DFT results

Formula & Symmetry & Case & Method & Remark & Result & measured \\
\hline
SnZrS3 & Pnma, orthorhombic & (010) surface plane, d_slab = 7.4 Å & r²SCAN & - & γ_surf 0.5 J m⁻² & - \\
HgMnO3 & R-3 & - & r²SCAN+rVV10 & - & maximum spin magnetic moment on a single atom 2.612 μB & - \\
TiCo2NiSi2 & Pmn21, orthorhombic & (100) surface plane, d_slab = 3.6 Å & HSE & - & ionisation energy 4.1 eV & - \\
MgHf5Ir6 & Immm, orthorhombic & - & GGA-PBEsol & - & V/N 17 Å^3/atom & - \\
Ti5MoC6 & C2/m, monoclinic & (010) surface plane, d_slab = 13.7 Å & WC & - & electronic DOS in a window of about ±0.2 eV centered on the Fermi energy 0.349 states/eV per atom & - \\
Ta2NbMoCo8 & P3m1, trigonal & neutral interstitial boron atom (B(i)), pure-element reservoirs, 36-atom supercell & GGA-PBEsol & - & defect formation energy 0.6 eV & - \\
CaAuInGa & Cmc21 & (110) surface, 8.3 Å film & DFT-LDA & - & WF 2.8 eV & - \\
Sr2SnS3 & C2/c, monoclinic & (001) surface plane, d_slab = 11.9 Å & r²SCAN & - & electron affinity (EA) 1.4 eV & - \\
LiAgAl2Se4 & I-42m, tetragonal & mercury substituting for silver (Hg(Ag)), 1/5 substitution & AM05 & doubtful: it includes the strain energy of another functional's geometry & substitutional energy 1.2 eV & - \\
Ca3CoRhO6 & R-3c, rhombohedral & - & r²SCAN & - & lattice parameter a 9.139 Å; cell length c 10.71 Å & a = 9.202, c = 10.73 Å \\
ScRu2P2 & I4/mmm & neutral Ru vacancy, 25-atom cell & OFR2 & - & electronic DOS in a window of about ±0.4 eV centered on the Fermi energy 0.424 states/eV per atom & - \\
perovskite LaZrNO2 & - & neutral oxygen self-interstitial (O(i)), pure-element reservoirs, 40-atom supercell & SevenNet-0+D3(BJ) (machine-learned potential) & - & defect formation energy -1.0 eV & - \\
In5AlAs4Sb2 & P3m1, trigonal & zinc substituting for indium (Zn(In)) (site 2 of 5), 1/15 substitution & DFT-LDA & doubtful: it includes the strain energy of another functional's geometry & substitutional energy 0.4 eV & - \\
1T-tantalum disulfide & P-3m1, trigonal & tin substituting for tantalum (Sn(Ta)), 1/18 substitution & rVV10 & doubtful: the cells may differ in a second way, such as a distortion that only some of them made, so their differences needn't come from the stated change & electronic DOS in a window of about ±0.4 eV centered on the Fermi energy 0.456 states/eV per atom & - \\
CaAu4Al8 & I4/mmm, tetragonal & - & HLE17 & - & electronic DOS in a window of about ±0.4 eV centered on the Fermi energy 0.309 states/eV per atom & - \\
Ti2WMoTe8 & Pmm2, orthorhombic & chromium substituting for molybdenum (Cr(Mo)), 1/4 substitution & HSE & - & electronic DOS in a window of about ±0.4 eV centered on the Fermi energy 0.296 states/eV per atom; spin polarization around the Fermi energy 10.99 %; total spin magnetic moment of the cell 3.633 μB; maximum spin magnetic moment on a single atom 3.395 μB & - \\